{"formula": "BeZn2S3", "sg": "Imm2", "xc": "PET-MAD-S 1.6 (machine-learned potential)", "remark": "without LO-TO splitting", "ω_max(Γ) [cm⁻¹]": 550}
{"formula": "Ba₃Sr₃P₃ICl₂", "sg": "Cm", "case": "(001) biaxial strain, ε = -1.2%", "xc": "r2SCAN", "remark": "without LO-TO splitting", "ω_max(Γ) [cm⁻¹]": 254}
{"formula": "Mg₂CdNi₃Zn₂", "sg": "Immm", "case": "same cell size and shape as Mg₂CdPd₃Zn₂", "xc": "r2SCAN", "remark": "without LO-TO splitting", "ω_max(Γ) [cm⁻¹]": 258}
{"formula": "SrHfPtAs₂", "sg": "I4̄m2", "xc": "PBEsol", "remark": "without LO-TO splitting", "ω_max(Γ) [cm⁻¹]": 218}
{"formula": "Sn₂SiGe₃", "sg": "P3m1", "xc": "HSE06", "remark": "without LO-TO splitting", "ω_max(Γ) [cm⁻¹]": 359}
{"formula": "platinum(IV) selenide", "sg": "Fd3̄m", "xc": "PET-OMAD-S (machine-learned potential)", "remark": "without LO-TO splitting", "ω_max(Γ) [cm⁻¹]": 228}
{"formula": "B₄NP₂Sb", "sg": "P3m1", "xc": "PET-OMat-S (machine-learned potential)", "remark": "without LO-TO splitting", "ω_max(Γ) [cm⁻¹]": 882}
{"formula": "In₂PbGeTe₂", "sg": "Cm", "case": "+3% biaxial (001) strain at constant perpendicular cell length", "xc": "rVV10", "remark": "without LO-TO splitting", "ω_max(Γ) [cm⁻¹]": 194}
{"formula": "Ta₂Ga", "sg": "P6₃/mmc", "xc": "HSEsol+SOC", "remark": "without LO-TO splitting", "ω_max(Γ) [cm⁻¹]": 241}
{"formula": "Mg2PN3", "sg": "Cmc21", "case": "-0.5% uniaxial strain along [001]", "xc": "PBEsol", "remark": "without LO-TO splitting", "ω_max(Γ) [cm⁻¹]": 985}
{"formula": "Nb₅Au", "sg": "P4/mmm", "xc": "PET-OMat-S (machine-learned potential)", "remark": "without LO-TO splitting", "ω_max(Γ) [cm⁻¹]": 215}
{"formula": "TiNb₂Si₂C₅", "sg": "P3m1", "case": "same cell size and shape as ZrNb₂Si₂C₅", "xc": "r2SCAN", "remark": "without LO-TO splitting", "ω_max(Γ) [cm⁻¹]": 737}
{"formula": "CIN", "sg": "R3m", "case": "at a pressure of 2 GPa", "xc": "r2SCAN+D3(BJ)", "remark": "without LO-TO splitting", "ω_max(Γ) [cm⁻¹]": 2223, "experiment": "CIN (R3m) at ambient pressure: highest zone-centre phonon 2172 cm⁻¹ (78 K, Raman)"}
{"formula": "GaAlB₃N₅", "sg": "R3m", "case": "at a pressure of 5 GPa", "xc": "PBEsol", "remark": "without LO-TO splitting", "ω_max(Γ) [cm⁻¹]": 1234}
{"formula": "KLaPo2", "sg": "P63/mmc", "xc": "r2SCAN", "remark": "without LO-TO splitting", "ω_max(Γ) [cm⁻¹]": 138}
{"formula": "ordered Si₀.₁Ge₀.₉", "sg": "I4̄m2", "case": "uniaxially strained by +1.6% along [110], zero transverse strain", "xc": "LDA", "remark": "without LO-TO splitting", "ω_max(Γ) [cm⁻¹]": 394}
{"formula": "C49 hafnium digermanide", "xc": "PBEsol", "remark": "without LO-TO splitting", "ω_max(Γ) [cm⁻¹]": 240}
{"formula": "Au₂CdI₄", "sg": "P4̄2m", "case": "same cell size and shape as Ag₂CdI₄", "xc": "PET-OMat-S (machine-learned potential)", "remark": "without LO-TO splitting", "ω_max(Γ) [cm⁻¹]": 125}
{"formula": "CoMn₃B₂", "sg": "Fmm2", "case": "same cell size and shape as PdMn₃B₂", "xc": "MACE-MPA-0 (machine-learned potential)", "remark": "without LO-TO splitting", "ω_max(Γ) [cm⁻¹]": 422}
{"formula": "ordered PbGe₀.₂₅Sn₀.₇₅", "sg": "P2", "xc": "HSE06", "remark": "without LO-TO splitting", "ω_max(Γ) [cm⁻¹]": 192}
{"formula": "CsNaTe", "sg": "P6̄m2", "xc": "PBEsol", "remark": "without LO-TO splitting", "ω_max(Γ) [cm⁻¹]": 186}
{"formula": "Zr₂TaN₃", "sg": "Immm", "xc": "r2SCAN", "remark": "without LO-TO splitting", "ω_max(Γ) [cm⁻¹]": 540}
{"formula": "ScO2", "sg": "P-1", "xc": "PBEsol", "remark": "without LO-TO splitting", "ω_max(Γ) [cm⁻¹]": 1038}
{"formula": "SrMgZnGa₂", "sg": "I4̄m2", "case": "at a pressure of 1 GPa", "xc": "HSE06", "remark": "without LO-TO splitting", "ω_max(Γ) [cm⁻¹]": 246}